First-principles data

Na7Co2O6 (C2/c) by DFT-r2SCAN => atomisation energy per atom 3.71 eV atom⁻¹
C14 Laves phase Cr2Ti by DFT-r2SCAN => lattice constant a 4.853 angstrom, c 7.801 angstrom; vs lab value: a = 4.9, c = 7.927 Å (hexagonal, high-temperature form)
defect chalcopyrite cadmium indium telluride by vdW-DF3-opt2 => volume per atom 35 Å³ per atom; vs lab value: volume 34.10 Å³/atom (diffraction)
CuLa3O2S3 (#62), structure from r2SCAN relaxation by PBE0 => calculated electronic band gap 2.5 eV
NbFeSb (F-43m) by revPBE => volume per atom 18 Å³ per atom
ulexite (NaCaB5O6(OH)6·5H2O) by DFT-PBE => modulus of elasticity in shear (isotropic) 16.5 GPa, orientation-averaged Young's modulus 42.0 GPa, Poisson coefficient ν in the isotropic approximation 0.272, C11 69.2 GPa, C12 13.4 GPa, C13 13.6 GPa
cubic perovskite potassium magnesium trifluoride by DFT-r2SCAN (remark: the highest of several) => wavenumber of the LO mode at the zone centre 565 cm^-1
fcc strontium by vdW-DF3-opt2 => C33 15.7 GPa, C44 15.6 GPa, C66 15.6 GPa; vs lab value: C44 9.9 GPa (from measured phonon spectra)
PtCu3 (Pm-3m) by DFT-PBEsol => volume per atom 12 Å³ per atom
HgCl2 (Pnma) by r2SCAN+rVV10, corrected for spin-orbit coupling => calculated minimum vertical gap between the valence and conduction bands 3.16 eV; vs lab value: optical gap 4.45 eV (300 K, optical absorption edge)
CrF3 (R-3c) by BEEF-vdW => heat of formation -2.8 eV atom⁻¹; vs lab value: formation enthalpy -1173 kJ/mol (298 K)
Cr3Ir (Pm-3n) by PBE0 => magnetization M 0.0 Bohr magnetons per atom
CsYHgSe3 (Cmcm) by r2SCANh => lattice constant a 4.268 angstrom, b lattice parameter 16.116 angstrom, c 11.112 angstrom; vs lab value: a = 4.223, b = 15.839, c = 10.997 Å (153 K, diffraction, on the paper's own axes)
yttrium tritelluride (#63) by DFT-r2SCAN => heat of formation -1.1 eV atom⁻¹
bcc rubidium by r2SCAN0 => lattice constant a 5.768 angstrom; vs lab value: a = 5.62 Å (bcc, equilibrium value at absolute zero)
Ni3S2 (R32) by AM05 => volume per atom 13 Å³ per atom; vs lab value: volume 13.50 Å³/atom (diffraction)
thallium arsenic selenide (#160) by BLYP (remark: it relaxed far from the starting structure) => lattice constant a 10.609 angstrom, c 8.747 angstrom; vs lab value: a = 9.8, c = 7.08 Å
AlMnCu2 Heusler alloy (#225) by DFT-HSE06 => Mn spin moment 4.15 μ_B; vs lab value: ordered moment 3.7 μB (for Mn, 77 K, neutron diffraction)
TaYbBa2O6 (#225) by RPBE => magnetization M 0.1 Bohr magnetons per atom
calcite calcium carbonate by r2SCANh => C33 90.7 GPa, C44 36.5 GPa, C66 47.7 GPa; vs lab value: C33 83.1 GPa (calcite, single crystal, 298 K), C44 33.5 GPa (calcite), C66 43.3 GPa (calcite, single crystal)
fluorite-type In2Au by B3LYP => volume per atom 26 Å³ per atom; vs lab value: volume 22.91 Å³/atom (diffraction)
C15 Co2Zr by PBE0 => Zr spin moment 0.58 μ_B, Co spin moment 2.04 μ_B
1:2 ordered perovskite barium magnesium tantalate by BLYP => high-frequency dielectric constant ε∞ 4.43
MgZn2-type Mn2Hf by DFT-r2SCAN => Hf spin moment 0.23 μ_B, Mn spin moment 3.19 μ_B